GeAs (I4mm): theory against experiment

Lattice constant c. Calculations give 6.035 Å with PBE and 5.97 Å with r2SCAN. Experiment gives 5.832 Å (powder, X-ray diffraction).

Density. Calculations give 6.09 g/cm³ with r²SCAN+rVV10, 6.1 g/cm³ with r²SCAN+D4, 5.835 g/cm³ with PBE and 6.01 g/cm³ with r2SCAN. Experiment gives 6.1 g/cm³ (tetragonal high-pressure phase (distorted NaCl), quenched, X-ray density).

Lattice constant a. Calculations give 3.73 Å with PBE and 3.695 Å with r2SCAN. Measurements give 3.715 Å (powder, X-ray diffraction).